Computed values

tantalum vanadium selenide TaVSe$_5$ (space group I4mm); TPSS; magnetic moment per atom: 0.1 μB per atom
intermetallic Al$_2$Cu (space group I4/mmm), +2% [100] uniaxial strain, lateral dimensions fixed; PBEsol (remark: doubtful); total energy per atom referenced to zero strain: 2.809 meV/atom
intermetallic TiW (space group Cmmm), +2.4% [001] uniaxial strain; EAM (force field); total energy per atom referenced to zero strain: 7.472 meV/atom; tension-positive uniaxial stress: 5.885 GPa
scandium aluminum oxide ScAlO$_3$ (space group Pm-3m); MACE-MPA-0 (machine-learned potential); B$_0$: 216 GPa [lab value: ScAlO3 (Pnma): bulk modulus 218 GPa (isothermal equation of state from diffraction to 5.2 GPa)]
tungsten nitride WN (space group P6$_3$/mmc); PBE+SOC; calculated energy band gap: 0.0 eV
titanium molybdenum nitride TiMoN (space group I-4m2); PBE; formation energy from the elements: -0.8 eV atom⁻¹
ZrGe2N4 (space group R3m); PBEsol; calculated energy band gap: 1.0 eV
hafnium zirconium titanium silicide Hf$_2$ZrTiSi$_4$ (space group Pm), (100) biaxial strain, ε = +1.5%; PET-OMAD-S (machine-learned potential); average volume per atom: 17 Å³ per atom
CsMnI3 (space group P63/mmc), +2.4% shear strain between [1-100] and [0001]; MACE-MPA-0 (machine-learned potential); total energy per atom referenced to zero strain: 0.119 meV/atom; τ: 0.040 GPa
intermetallic Rb$_3$Sr (space group Pm-3m); PBEsol; average volume per atom: 75 Å³ per atom
In$_2$AsSb (space group P3m1); PBE; B$_0$: 41 GPa
cadmium zinc telluride CdZn$_2$Te$_3$ (space group C222$_1$); PBE; average volume per atom: 32 Å³ per atom
Ge3Si3N8 (space group C2), -1.2% uniaxial strain along [001]; GLLB-SC; average electron effective mass: 0.37 mₑ
zinc-blende GaSb (space group F-43m); r2SCAN (remark: without LO-TO splitting); highest phonon wavenumber at q = 0 (without LO–TO splitting): 225 1/cm [lab value: highest zone-centre phonon 225.6 cm⁻¹ (zinc blende, Raman scattering)]
lithium scandium vanadium oxide LiScV$_2$O$_7$ (space group C2); PBE+U; formation energy from the elements: -2.8 eV atom⁻¹
HfZrGe$_2$O$_8$ (space group P2); PBE; a-axis lattice constant: 5.467 Å; unit-cell parameter b: 5.488 Å; c-axis length: 5.717 Å; crystallographic density D$_x$: 5.966 g/cm3; mean nearest-neighbor separation: 1.932 Å; lattice angle β of the conventional cell: 118.2 degrees
CsPbClBr$_2$ (space group P4/mmm); r2SCAN; average electron effective mass: 0.24 mₑ
hafnium zirconium oxide HfZr$_3$O$_8$ (space group Amm2); PBE0@PBE; calculated E$_g$ (direct): 6.979 eV
Heusler LuCu$_2$In (space group Fm-3m); revPBE; D(E) averaged from about 0.2 eV below to about 0.2 eV above E$_F$: 0.329 states/eV per atom; average Fermi velocity: 7.187 10⁵ m/s
ZnHfP2 (space group R3m); PBE; formation energy from the elements: -0.4 eV atom⁻¹
K2CdHgCl6 (space group P4/mmm), at 3 GPa; PBE; calculated E$_g$ (direct): 1.960 eV
rutile RuO$_2$; PBEsol; D(E) averaged from about 0.2 eV below to about 0.2 eV above E$_F$: 0.600 states/eV per atom
O6 Ru1 Sn1 Sr2 (space group I4/m, no. 87), +0.75% uniaxial strain along [110]; PBE (remark: not the ground state); average volume per atom: 13 Å³ per atom
intermetallic VPt$_2$Ni (space group P2$_1$/m); PBE; magnetic moment per atom: 0.0 μB per atom
ZrMoWTiO$_8$ (space group Pm); PBEsol (remark: doubtful); highest spin magnetic moment among all atomic sites: 1.061 Bohr magnetons
SiGa (space group I-4m2); SCAN (remark: doubtful: it includes the strain energy of another functional's geometry); formation energy from the elements: 0.4 eV atom⁻¹
Cu$_3$O$_2$Se (space group P-6m2); MACE-MPA-0 (machine-learned potential); average volume per atom: 14 Å³ per atom
Cu2SiO4 (space group I41/amd), +1.5% uniaxial strain along [001], other dimensions held; PBEsol; mean nearest-neighbor separation: 1.728 Å; minimum distance from O to its nearest neighbors: 1.649 Å; longest center-to-vertex distance in the O coordination polyhedron: 1.649 Å
Zr$_5$C$_2$N$_3$ (space group R-3m), (0001) biaxial strain, ε = -1.2%; PBEsol; average volume per atom: 12 Å³ per atom
MoSTe, two-dimensional structure, uniaxial strain of +2% parallel to the shortest primitive vector; HSE06@PBE; calculated E$_g$ (direct): 1.767 eV
intermetallic TaMo$_6$ (space group Fmmm); PET-MAD-S 1.6 (machine-learned potential); average volume per atom: 16 Å³ per atom
Nb4BPSe2 (space group P-3m1); SevenNet-l3i5 (machine-learned potential) (remark: doubtful: it relaxed to a cell whose proportions differ from the given one's by over 8%); average volume per atom: 17 Å³ per atom